Co5RhNi5 (P1); PBEsol; ΔH_f 0.01 eV/atom
Sc₈Si₄CN (No. 65); MACE-MPA-0 (machine-learned potential); ΔH_f -0.87 eV/atom
Hf2NbGe2 (P4/mbm); LDA (remark: doubtful: it includes the strain energy of another functional's geometry); ΔH_f -0.75 eV/atom
TaSi₃Ge₄ (No. 215); RPA@r²SCAN; ΔH_f 0.43 eV/atom
C54 TiSi₂ (No. 70); HSE06 (remark: doubtful: it includes the strain energy of another functional's geometry); ΔH_f -0.58 eV/atom; vs expt.: formation enthalpy = -42.9 kcal/mol (orthorhombic)
TiCo₂Al (No. 44); r2SCAN (remark: doubtful: it includes the strain energy of another functional's geometry); ΔH_f -0.32 eV/atom; vs expt.: TiCo2Al (Fm-3m): formation enthalpy = -220 kJ/mol, or -0.57 eV/atom (powder, 298 K, high-temperature direct synthesis calorimetry)
PtAg₅ (No. 189); r²SCAN+SOC (remark: doubtful: it includes the strain energy of another functional's geometry); ΔH_f 0.00 eV/atom
SrPt₂In₂ (No. 11); LDA (remark: doubtful: it includes the strain energy of another functional's geometry); ΔH_f -0.69 eV/atom
Sc4NiPt3Se14 (R-3m); r2SCAN; ΔH_f -0.96 eV/atom
WCo₂Pt (No. 63); PBEsol; ΔH_f -0.21 eV/atom
ZrMoN₂ (No. 62); r2SCAN; ΔH_f -1.29 eV/atom
TiMn2Pt3 (Cmmm); LDA (remark: not the ground state; doubtful: it includes the strain energy of another functional's geometry); ΔH_f -0.46 eV/atom
CuAg₅ZnO₈ (No. 71); MACE-MPA-0 (machine-learned potential); ΔH_f -0.42 eV/atom
CuInGa3 (P21/m); r²SCAN+SOC; ΔH_f 0.02 eV/atom
MgPd₃P (No. 11); optB86b-vdW (remark: doubtful: it includes the strain energy of another functional's geometry); ΔH_f -0.55 eV/atom
MgGaAlS₃Se (No. 8); MACE-MPA-0 (machine-learned potential); ΔH_f -1.00 eV/atom